| formula | symmetry | system | theory | remark | result | measured |
|---|---|---|---|---|---|---|
| Pt4SiPb3 | Pm | on the lattice of Pt4SiGe3 | TPSS | - | near-Fermi-level density of states (DOS, window half-width ≈ 0.2 eV) 0.211 states/eV per atom | - |
| cobalt palladium silicide (CoPdSi2) | P21/m, #11 | - | GGA-PBE | - | near-Fermi-level density of states (DOS, window half-width ≈ 0.2 eV) 0.323 states/eV per atom | - |
| rubidium thallium telluride (RbTlTe2) | P63/mmc, #194 | lattice parameters set to RbBiTe2 values | GGA-PBEsol | doubtful | near-Fermi-level density of states (DOS, window half-width ≈ 0.2 eV) 0.293 states/eV per atom | - |
| barium titanium tantalum oxide (Ba2TiTaO6) | P4/mmm, #123 | uniaxially strained by +0.8% along [001] | GGA-PBE | - | near-Fermi-level density of states (DOS, window half-width ≈ 0.2 eV) 0.233 states/eV per atom | - |
| intermetallic AgCuCd | Imma, #74 | uniaxially strained by +0.75% along [001] | GGA-PBEsol | - | near-Fermi-level density of states (DOS, window half-width ≈ 0.2 eV) 0.346 states/eV per atom; E_strained − E_unstrained 0.152 meV per atom; uniaxial stress σ (positive in tension) 0.370 GPa | - |
| intermetallic Mn2FeCo | Immm, #71 | ε_biax = +0.8% in the (001) plane | GGA-PBEsol | doubtful | near-Fermi-level density of states (DOS, window half-width ≈ 0.2 eV) 1.351 states/eV per atom; Fermi-surface average of v_F 2.296 10⁵ m/s; maximum local spin moment 2.127 μ_B; E_strained − E_unstrained 1.682 meV per atom | - |
| NbN | Fm-3m | at 1.5 GPa | WC | - | near-Fermi-level density of states (DOS, window half-width ≈ 0.2 eV) 0.469 states/eV per atom | - |
| orthorhombic Cu2GeSe3 | Imm2 | +1% biaxial strain in the (001) plane, other dimensions held | r²SCAN | - | near-Fermi-level density of states (DOS, window half-width ≈ 0.2 eV) 0.139 states/eV per atom | - |
| fcc Co | - | - | r²SCAN | - | near-Fermi-level density of states (DOS, window half-width ≈ 0.2 eV) 0.647 states/eV per atom; Fermi-surface average of v_F 5.381 10⁵ m/s; electron spin polarization in an energy window around E_F -61.14 %; maximum local spin moment 1.892 μ_B | Co (cubic close-packed (fcc), nanocrystalline, Fm-3m): ordered moment = 1.8 μB (film, 21.6 nm, for Co, 300 K, SQUID magnetometry) |
| platinum palladium nickel germanide (PtPdNi2Ge4) | Pm, #6 | - | GGA-PBE | - | near-Fermi-level density of states (DOS, window half-width ≈ 0.2 eV) 0.314 states/eV per atom | - |
| tin carbide (Sn7C) | P-43m, #215 | ε_biax = -1.5% in the (001) plane | GGA-PBE | - | near-Fermi-level density of states (DOS, window half-width ≈ 0.2 eV) 0.354 states/eV per atom; E_strained − E_unstrained 1.717 meV per atom; mean in-plane stress (negative in compression) -0.666 GPa | - |
| MgAgAl2 | P-6m2 | at 6 GPa | GGA-PBE | - | near-Fermi-level density of states (DOS, window half-width ≈ 0.2 eV) 0.432 states/eV per atom; Fermi-surface average of v_F 9.674 10⁵ m/s | - |